Calculated properties

Within HSEsol, CsP3Zn4 [P4/mmm, #123] is found to have a calculated smallest direct gap of 0.79 eV, a density of 4.84 g cm⁻³ and an energy relative to the most stable decomposition products of -53 meV atom⁻¹.

Ba3SrNb2O9 [P63/m] was studied in r²SCAN, where its average volume per atom equals 16.5 Å3/atom. Experimentally, it has a volume of 16.36 Å³/atom (diffraction).

Within HSE, ThNCl [P4/nmm] is found to have an average volume per atom of 19.4 Å3/atom.

Au3Ga4IrLa2 [P-4m2, #115] was studied in r²SCAN, where its G equals 27 GPa and its Young's modulus of elasticity equals 75 GPa.